Simulation summary

At the PBEsol level, the (100) surface of VReSi₄ [C2/m, No. 12] (d_slab = 15.3 Å) shows a computed VBM–CBM gap of 0.0 eV.

At the PBEsol level, the (0001) surface of GdCl3 [P63/m] (4.0 Å film) shows a computed VBM–CBM gap of 2.8 eV.

According to PBEsol, a thin (110)-oriented layer of InN (indium(III) nitride) (thickness ~8 Å, Al replacing the outermost In atoms) has an average nearest-neighbor distance ⟨d_NN⟩ of 2.109 angstrom, a thickness excluding van der Waals radii of 6.312 angstrom and a d_NN between a substituted site and the rest of the film of 1.966 angstrom.

At the PBEsol level, the (11-20) surface of RhCo [P-6m2] (3.9 Å film) shows an average nearest-neighbor distance ⟨d_NN⟩ of 2.376 angstrom, a distance between the top and bottom atomic planes of the slab of 2.549 angstrom and a shortest interatomic distance d_min of 2.210 angstrom.

At the PBE level, ordered Cd₀.₅Zn₀.₅WO₄ [P2, No. 3] shows an ε_∞ (isotropic average) of 5.047.

At the PBEsol+D3+SOC level, an atomically thin sheet of gamma-gallium(II) selenide (1L) shows an EA of 3.8 eV. In experiments on GaSe (phase not stated), the electron affinity is 3.35 eV.

At the PBE level, the (110) surface of cubic potassium silicofluoride (d_slab = 5.7 Å) shows an ionization energy of 8.0 eV.

At the r2SCAN level, ordered Si₀.₇₅Ge₀.₂₅ [P4̄m2, No. 115] shows a computed VBM–CBM gap of 0.6 eV.

At the PBE level, an As-for-Sb substitution (As_Sb) (7-fold site) in Ir3Ge7-type trimolybdenum heptaantimonide (1-in-28 replacement) shows a unit cell dimension a of 9.635 angstrom, an average of the 7 shortest interatomic distances from the doping site of 2.879 angstrom and a relative change in volume per atom of -0.751 %.

According to PBE, the (110) surface of Ti2HgSn [Pmmm] (4.8 Å film) has an electronic density of states near the Fermi level (within about 0.2 eV) of 1.218 states/eV per atom.

According to PBE, the (001) surface of Li₂MnCoAs₂ [P4̄m2, No. 115] (d_slab = 6.2 Å) (remark: doubtful) has a WF of 2.9 eV.

At the PBEsol level, the (11-20) surface of HfMoN2 [P-6m2] (7.2 Å film) shows a surface energy of 1.4 J/m^2.

According to PET-MAD-S 1.6+D3(BJ) (machine-learned potential), an atomically thin sheet of WS₂ (tungsten disulphide) [P6₃/mmc, No. 194] (2 layers thick) has an energy of cleavage of 0.5 J/m^2.

According to RPBE, the (11-20) surface of RhPt [R-3m] (5.5 Å film) has a WF of 5.0 eV.

At the LDA level, ordered ZrPtSi₁.₅Ge₀.₅ [Pmm2, No. 25] shows a crystal density of 9.372 g/cm3, an average nearest-neighbor distance ⟨d_NN⟩ of 2.562 angstrom, a unit cell dimension a of 3.663 angstrom, a unit-cell parameter b of 7.358 angstrom, a c lattice constant of 4.795 angstrom and an average bond length from Si to its 8 closest atoms of 2.646 angstrom.

At the r2SCAN level, a neutral O vacancy (V_O) (4-fold site) in HfO₂ (hafnium dioxide) [Pca2₁, No. 29] (simulation box of 24 atoms) shows a mean radial displacement of the defect's first coordination shell (positive outward) of -0.009 angstrom and a largest host-atom relaxation distance of 0.069 angstrom.

At the r2SCAN level, a thin (100)-oriented layer of PdNi₅ (film thickness ~8 Å, {110}-oriented with respect to the parent cubic axes, Co in place of the outermost Ni) shows an electronic density of states near the Fermi level (within about 0.2 eV) of 1.036 states/eV per atom, a spin polarization ratio near the Fermi energy of -66.91 % and a max. atomic spin moment m_s of 2.118 μ_B.

At the WC level, ordered Zn₀.₅Cd₀.₅O [P4̄m2, No. 115] shows an average volume per atom of 14 Å³/atom.

According to PBEsol, the (001) surface of YP (yttrium monophosphide) [Fm3̄m, No. 225] (d_slab = 11.2 Å) has a WF of 4.1 eV.

According to LDA, D022 titanium trialuminide (remark: doubtful: it includes the strain energy of another functional's geometry) has an E_form of -0.4 eV atom⁻¹. When TiAl3 (I4/mmm) is measured, the formation enthalpy is -147.7 kJ/mol (298 K, direct reaction calorimetry).

According to HSEsol, the (001) surface of HfTiO4 [P2/c] (5.1 Å film) has a computed VBM–CBM gap of 4.6 eV. In the lab, HfTiO4 (orthorhombic, Pbcn) shows an optical gap of 3.42 eV (nanostructure, nanocrystalline sputtered film, allowed indirect transition, optical transmission).

At the PBEsol level, the (110) surface of AlN [Fm-3m] (11.5 Å film) shows an ionization energy of 4.6 eV. Experiment gives AlN (P63mc) an ionisation energy of 9.5 eV (air-exposed epitaxial film, unchanged after sputter and anneal, synchrotron ARUPS).

According to PBE+D3(BJ), an atomically thin sheet of β-zirconium chloronitride (2 layers thick) has a conduction-band effective mass of 0.57 m_e.

At the HSE06@PBE level, the (112̄0) surface of ordered Al₀.₅Ga₀.₅P [P3m1, No. 156] (d_slab = 9.7 Å) shows an EA of 3.7 eV.

At the PBEsol level, the (110) surface of Ag₂CoSn [F4̄3m, No. 216] (d_slab = 9.0 Å) shows a computed VBM–CBM gap of 0.0 eV.

At the PBEsol level, the (112̄0) surface of SrInAl₂Sb [P3m1, No. 156] (d_slab = 4.5 Å) shows a computed VBM–CBM gap of 0.5 eV.

According to HSE06@PBE, an atomically thin sheet of Hg₃AsSe₃SI [P6₃mc, No. 186] (1L) (remark: doubtful) has an ionization energy of 6.3 eV.

At the rVV10 level, ScNi₂ [Fd3̄m, No. 227] shows an electronic density of states near the Fermi level (within about 0.4 eV) of 0.844 states/eV per atom.

According to PBE, bcc elemental iron [Im3̄m, No. 229] has an electronic density of states near the Fermi level (within about 0.4 eV) of 0.926 states/eV per atom, a spin polarization ratio near the Fermi energy of 30.90 % and a max. atomic spin moment m_s of 2.175 μ_B. In the lab, it shows an ordered moment of 2.2 μB (for Fe, neutron scattering).

At the LDA level, the (101̄0) surface of VMoN₂ [P3̄m1, No. 164] (d_slab = 4.9 Å) shows an electronic density of states near the Fermi level (within about 0.2 eV) of 0.579 states/eV per atom.

At the PBE level, a neutral N vacancy in TiTaN2 [P-3m1] (36-atom cell) shows an electronic density of states near the Fermi level (within about 0.4 eV) of 0.566 states/eV per atom.

According to PBEsol, a neutral Y vacancy (site 3 of 3) in Y3Sc2InP6 [P3m1] (48-atom cell, from the pure elements) has a formation energy E_f of 6.2 eV.